| crystal | space group | case | expt. | functional | average volume per atom [A^3/atom] |
|---|---|---|---|---|---|
| V (vanadium) | P6/mmm | - | V (Im-3m): volume 13.89 Å³/atom (diffraction) | LDA | 12.7 |
| Cl2 Cs2 F4 Ti1 | C2/m | at 1 GPa | - | HSE06 | 23.3 |
| F1 H2 Mg1 Rb1 | P4/mmm | +2.25% uniaxial strain along [110] | - | PBEsol+D4 | 13.5 |
| Ga1 Ni1 Ta1 | F-43m | -2% biaxial strain in the (001) plane | - | TPSS | 15.1 |
| RhNiAl2 | Pmma | - | - | PBEsol | 12.5 |
| ordered Cd0.75Hg0.25S0.25Te0.75 | P3m1 | -1% uniaxial strain along [11-20] | - | PBEsol | 31.7 |
| ordered Ag2CdIn0.5Ga0.5 | Cmmm | - | - | PET-OMat-S (machine-learned potential) | 19.5 |
| ordered Ga0.75Al0.25P0.5As0.5 | Fmm2 | - | - | PBEsol | 21.4 |
| TaN (tantalum nitride) | P-62m | +0.8% biaxial strain in the (0001) plane | unstrained TaN (P-62m): volume 11.34 Å³/atom (diffraction) | r2SCAN+D3(BJ)+SOC | 11.4 |
| ordered KNa0.5Li0.5S0.5Se0.5 | Pmm2 | +1% biaxial strain in the (100) plane | - | vdW-DF-C09 | 25.2 |
| Nb4 Si4 Ta1 Ti1 | P4/m | - | - | HSE03 | 15.5 |
| Au2 Zn1 | C2/m | - | - | HSE06 | 16.4 |